DFT results

We ran PBEsol+DMFT at 600 K on VO (Pm-3m) (double counting: following, kelvin: 600) and found that its magnetic ions' share of the states at the poorer edge of the gap by DMFT, taken as 0 if there is no gap or a wide band sets it is 0.0 %. When rhombohedral Cs3Zr2Cl9 (R-3c) is calculated with r²SCAN+rVV10, the volume is 30 Å³ per atom. When tetragonal Ta4HgSe2 (I4/mmm) is calculated with r²SCAN+rVV10, the formation energy is -0.5 eV per atom. When trigonal K3Au(N3)2 (P-3m1) (start: r²SCAN) is calculated with GW (G₀W₀@r²SCAN), the theoretical band gap is 4.5 eV. We ran DFT (r2SCAN) on monoclinic Np2Pu3Nb2O12 (C2/m) and found that its volume is 14 Å³ per atom. When hexagonal GdZnSi (P-6m2) is calculated with DFT-PBE, the volume is 20 Å³ per atom. We ran hybrid DFT (HSE06) on monoclinic HgIBr (P21) and found that its theoretical band gap is 2.9 eV. In experiments on HgIBr (alloy, Cmc21), the band gap is 2.7 eV (approximate absorption edge from UV-vis diffuse reflectance). We ran DFT-PBEsol on CsC2N3 (P1) and found that its formation energy is -0.2 eV per atom. We ran hybrid DFT (HSE06) on orthorhombic NaLiPdO2 (Imm2) and found that its theoretical band gap is 3.2 eV. We ran hybrid DFT (HSE06) on RbCuC2 (P42/mmc) and found that its theoretical least direct gap is 3.09 eV. We ran vdW-DF3-opt2 on cubic HoAu7 (Fm-3m) and found that its density is 17.38 g/cm³, its energy above competing phases is 118 meV/atom and its states at Fermi level is 0.25 per eV per atom. When tetragonal BaAcTeF3 (P4/nmm) is calculated with r²SCAN+rVV10, the net magnetic moment is 0.0 μB per atom.